First-principles data

[PBE+D3(BJ)] H4Mg3O5 in P-3m1, +0.8% uniaxial strain along [1-100]: mean atomic volume = 8.2 Å3/atom
[PBEsol] ordered Sn0.2Ge0.2Si0.6 in R3m: length of lattice vector a = 4.028 angstrom, c-axis lattice parameter = 49.48 angstrom, calculated density = 3.949 g cm⁻³, mean nearest-neighbour distance = 2.412 angstrom, shortest Sn–neighbor distance in the first coordination shell = 2.525 angstrom, maximum first-shell bond length around tin = 2.639 angstrom
[r2SCAN] IKMgNiO6 in P312: mean atomic volume = 15.0 Å3/atom
[PBE] AlZr2 in I4/mcm, +1.6% biaxial strain in the (001) plane, other dimensions held: calculated bandgap = 0.00 eV [experiment: unstrained AlZr2 (phase not stated): band gap 0 eV (metallic, no gap)]
[PBE] cubic NSc, +3% biaxial strain in the (111) plane: length of lattice vector a = 4.591 angstrom, calculated density = 4.053 g cm⁻³, mean nearest-neighbour distance = 2.295 angstrom, shortest N–neighbor distance in the first coordination shell = 2.295 angstrom, maximum first-shell bond length around nitrogen = 2.295 angstrom, lattice strain perpendicular to the (111) planes = -1.241 % [experiment: unstrained NSc (B1, Fm-3m): density 4.21 g/cm³; unstrained NSc (Fm-3m): a = 4.44 Å (diffraction)]
[LDA] NiPS3 in C2/m, -1% uniaxial strain along [100]: net magnetic moment μ = 0.00 Bohr magnetons per atom
[PBEsol] Fe2IP in R-3m: DOS within ~0.2 eV of EF = 0.959 states/eV per atom, mean carrier speed at the Fermi energy = 2.042 10⁵ m/s, spin polarization P close to the Fermi level = -40.50 %, maximum atom-resolved spin moment = 0.966 Bohr magnetons
[PBE0@PBE] ordered LiTa0.5Nb0.5O3 in R-3, +3.6% biaxial strain in the (0001) plane: calculated bandgap = 5.24 eV
[MACE-MPA-0 (machine-learned potential)] CaLu2S4 in Fd-3m: shear modulus (VRH average) = 14.70 GPa, Hill-averaged Young's modulus = 40.79 GPa, elastic constant C11 = 69.95 GPa, elastic constant C12 = 55.41 GPa, elastic constant C44 = 23.49 GPa, ν_VRH = 0.387
[PBE+D3(BJ)] ordered In0.125Ga0.875Se in P3m1, -4.5% biaxial strain in the (0001) plane: mean atomic volume = 23.5 Å3/atom
[GW (G0W0 from PBE)] GeSi2 in C2/m, +1.2% uniaxial strain along [100]: calculated bandgap = 0.91 eV
[PBE+D3(BJ)] NbReS8Ta2 in P3m1: DOS within ~0.4 eV of EF = 0.619 states/eV per atom
[LDA] Cu2GaInO4 in P-3m1 (remark: doubtful): directionally averaged hole effective mass (harmonic mean) = 2.393 mₑ
[r2SCAN] ordered Hf0.5Ti0.5WSi2 in Pm, +1% biaxial strain in the (001) plane: DOS within ~0.2 eV of EF = 0.252 states/eV per atom
[HSE06@PBE] Nb2O5 in Pbam, +0.75% biaxial strain in the (010) plane: calculated minimum direct energy gap = 4.366 eV [experiment: unstrained Nb2O5 (orthorhombic, Pbam): band gap 3.5 eV]
[LDA] MgO6Sr2W in I4/m, +1% uniaxial strain along [001]: length of lattice vector a = 5.480 angstrom, c-axis lattice parameter = 7.981 angstrom, calculated density = 6.641 g cm⁻³, mean nearest-neighbour distance = 2.055 angstrom, shortest O–neighbor distance in the first coordination shell = 1.911 angstrom, maximum first-shell bond length around oxygen = 2.063 angstrom [experiment: unstrained MgO6Sr2W (I4/m): a = 5.588, c = 7.945 Å (295 K, powder diffraction)]
[MACE-MPA-0 (machine-learned potential)] Ag3In2Sn in P4/mmm, +2.25% uniaxial strain along [100], other dimensions held: strain energy = 2.066 meV/atom, uniaxial stress (+ tensile, − compressive) = 1.310 GPa
[PBEsol] HILi6S2 in C2: length of lattice vector a = 6.621 angstrom, lattice parameter b = 5.996 angstrom, c-axis lattice parameter = 8.992 angstrom, calculated density = 2.187 g cm⁻³, mean nearest-neighbour distance = 2.191 angstrom, lattice parameter β (conventional cell) = 96.31 °
[r2SCAN] RbCuCoF5 in Imma: calculated Eg sampled on the k-grid (possibly larger than the full-zone gap, set to 0 when less than 0.1 eV) = 0.00 eV
[BLYP] ordered SnHf0.5Ti0.5O3 in Amm2: calculated bandgap = 2.12 eV
[PBEsol] B11 ZrAg in P4/nmm: bulk modulus K = 122 GPa
[LDA] Ge2S3Sc2Se2 in P3m1, +1% biaxial strain in the (0001) plane, other dimensions held: strain energy = 1.890 meV/atom, half-trace of the in-plane stress tensor (compression negative) = 1.453 GPa
[PBEsol] Fe4Ni3Pt in I4/mmm: DOS within ~0.2 eV of EF = 0.643 states/eV per atom, spin polarization P close to the Fermi level = -34.48 %, maximum atom-resolved spin moment = 2.632 Bohr magnetons
[PET-OMat-S (machine-learned potential)] ordered Mo0.5W0.5N in P-6m2: mean atomic volume = 10.3 Å3/atom
[r2SCAN] ordered GeSe0.5Te0.5 in P4/mmm, at 0.5 GPa: calculated bandgap = 0.00 eV
[EAM (force field)] Al2Mo in P4/mmm, -1.5% biaxial strain in the (001) plane: min. optical phonon freq. at Γ (imag. as negative) = -59.61 1/cm
[HSE06@PBE] ilmenite-type ZnGeO3 in R-3, at 1.5 GPa: calculated minimum direct energy gap = 4.550 eV
[PBE] V4Ir7Ge6 in Im-3m: net magnetic moment μ = 0.45 Bohr magnetons per atom
[PBE] ordered NiGe0.5Si0.5 in Pmc21: length of lattice vector a = 3.447 angstrom, lattice parameter b = 5.735 angstrom, c-axis lattice parameter = 5.255 angstrom, calculated density = 6.973 g cm⁻³, mean nearest-neighbour distance = 2.318 angstrom, shortest Si–neighbor distance in the first coordination shell = 2.290 angstrom
[optB88-vdW] CdO4Sn3 in P4mm: mean atomic volume = 18.9 Å3/atom
[vdW-DF-cx] AgNaNiF4 in I4mm: net magnetic moment μ = 0.29 Bohr magnetons per atom
[PBE] ScGa2AlO6 in Cm: shortest Ga–neighbor distance in the first coordination shell = 1.848 angstrom, maximum first-shell bond length around gallium = 2.002 angstrom